Task: estimate the HSE result for trigonal LiTlNpF6 (space group P-31c).
Answer: calculated smallest direct gap 4.17 eV

Q: What does GW (G0W0 from r2SCAN) give for monoclinic Mg(H2PO4)2·2H2O (space group P21/c)?
A: The calculated smallest direct gap is 9.62 eV, the quasiparticle weight at the valence band maximum is 0.82 and the quasiparticle renormalization factor Z at the CBM is 0.88.

Q: What does HSE give for CaAgInF6 (space group P42nm)?
A: The calculated smallest direct gap is 4.21 eV and the calculated energy gap including spin-orbit interaction is 3.95 eV.

Task: estimate the HSE result for triclinic Li6Zn3(BO3)4 (space group P-1).
Answer: calculated smallest direct gap 5.92 eV and calculated energy gap including spin-orbit interaction 5.61 eV

Q: What does HSE give for monoclinic C18H20 (space group P21/c)?
A: The calculated smallest direct gap is 5.31 eV and the calculated energy gap including spin-orbit interaction is 5.29 eV.

Task: estimate the r2SCAN+rVV10 result for triclinic C16H19CrS2 (space group P-1).
Answer: calculated smallest direct gap 2.21 eV

Task: estimate the HSE result for tetragonal FrNa2SbS4 (space group I-42m).
Answer: calculated smallest direct gap 3.51 eV, calculated energy gap including spin-orbit interaction 3.36 eV and calculated minimum vertical band gap in the presence of SOC 3.36 eV

Task: estimate the r²SCAN result for KTP-type RbSnO(AsO4).
Answer: calculated smallest direct gap 3.09 eV and calculated energy gap including spin-orbit interaction 3.10 eV

Task: estimate the HSE result for orthorhombic Sr7ZrN6 (space group Pbcn).
Answer: calculated smallest direct gap 1.95 eV and calculated energy gap including spin-orbit interaction 1.94 eV

Q: What does r2SCAN+rVV10 give for Fr2RbScCl6 (space group Fm-3m)?
A: The calculated smallest direct gap is 4.59 eV, the calculated energy gap including spin-orbit interaction is 4.57 eV and the calculated minimum vertical band gap in the presence of SOC is 4.60 eV.

Task: estimate the HSE result for Cs3Nb2I9 (space group P63/mmc).
Answer: calculated smallest direct gap 1.45 eV

Task: estimate the HSE result for trigonal Fr2KI3 (space group P-3m1).
Answer: calculated smallest direct gap 4.59 eV, calculated energy gap including spin-orbit interaction 4.23 eV and calculated minimum vertical band gap in the presence of SOC 4.23 eV

Task: estimate the HSE result for C16H12CuN8 (space group C2/c).
Answer: calculated smallest direct gap 3.94 eV

Q: What does HSE give for monoclinic Al(H2PO2)3 (space group C2/c)?
A: The calculated smallest direct gap is 7.54 eV and the calculated energy gap including spin-orbit interaction is 7.39 eV.

Q: What does HSE give for Tl4WO5 (space group I4/m)?
A: The calculated smallest direct gap is 2.79 eV, the calculated energy gap including spin-orbit interaction is 2.39 eV and the calculated minimum vertical band gap in the presence of SOC is 2.63 eV.

Q: What does HSE give for rhombohedral Ba3(PO4)2 (space group R-3m)?
A: The calculated smallest direct gap is 7.03 eV and the calculated energy gap including spin-orbit interaction is 6.98 eV.

Task: estimate the r2SCAN+U result for monoclinic NiCoP4O12 (space group C2/c).
Answer: calculated smallest direct gap 3.92 eV

Task: estimate the HSE result for rhombohedral K2HgCdBr6 (space group R3).
Answer: calculated smallest direct gap 1.77 eV, calculated energy gap including spin-orbit interaction 1.71 eV and calculated minimum vertical band gap in the presence of SOC 1.71 eV

Q: What does HSE give for ScSbTe (space group Pnma)?
A: The calculated smallest direct gap is 0.78 eV, the calculated energy gap including spin-orbit interaction is 0.22 eV and the calculated minimum vertical band gap in the presence of SOC is 0.71 eV.

Task: estimate the HSE result for rhombohedral Bi2MnPdO6 (space group R3).
Answer: calculated smallest direct gap 1.31 eV and calculated energy gap including spin-orbit interaction 1.20 eV

Task: estimate the GW (G0W0 from r2SCAN) result for rhombohedral La3O3S (space group R-3).
Answer: calculated smallest direct gap 1.32 eV, quasiparticle weight at the valence band maximum 0.69, quasiparticle renormalization factor Z at the CBM 0.75, calculated energy gap including spin-orbit interaction 1.14 eV and calculated minimum vertical band gap in the presence of SOC 1.33 eV

Task: estimate the HSE result for triclinic C28H22Cd3O20P4 (space group P-1).
Answer: calculated smallest direct gap 4.49 eV and calculated energy gap including spin-orbit interaction 4.49 eV

Task: estimate the HSE result for trigonal Sr5Ta4O15 (space group P-3c1).
Answer: calculated smallest direct gap 4.95 eV, calculated energy gap including spin-orbit interaction 4.85 eV and calculated minimum vertical band gap in the presence of SOC 4.87 eV
As measured, Sr5Ta4O15 (P-3m1) has a band gap of 4.75 eV (powder) and a band gap of 4.51 eV (powder, optical absorption).

Task: estimate the r2SCAN+rVV10 result for K2CeScTe4 (space group P2/m).
Answer: calculated smallest direct gap 0.73 eV and calculated energy gap including spin-orbit interaction 0.68 eV